First-principles data

compound, space group, system, theory, remark, volume per atom [Å3/atom], lab value
tetragonal Ag4NiPdSn2, P-4m2, -, GGA-PBE, -, 18.1, -
TiSiO4, C2221, -, GGA-PBE, -, 19.5, -
cubic AgSbO3 (silver antimonate), Pm-3m, -, AM05, -, 12.8, "AgSbO3 (Fd-3m): volume 13.44 Å³/atom (298 K, diffraction)"
pyrochlore lanthanum dititanate, Fd-3m, "biaxial ε∥ = +3%, (001) plane", PET-OMAD-S (machine-learned potential), -, 13.2, unstrained La2Ti2O7 (P21): volume 12.65 Å³/atom (diffraction)
cubic MnMo, Pm-3m, -, GGA-PBEsol, -, 12.9, -
hexagonal ordered Sn0.5Ge0.5, P6_3/mmc, -, r²SCAN, -, 24.1, -
cubic MnO2 (manganese dioxide), Fm-3m, -, LDA, doubtful, 7.8, MnO2 (P42/mnm): volume 9.25 Å³/atom (diffraction)
hexagonal MoN (molybdenum mononitride), P6_3/mmc, "biaxial ε∥ = -1.5%, (0001) plane", PET-OMat-S (machine-learned potential), -, 9.9, unstrained MoN (P63mc): volume 10.01 Å³/atom (diffraction)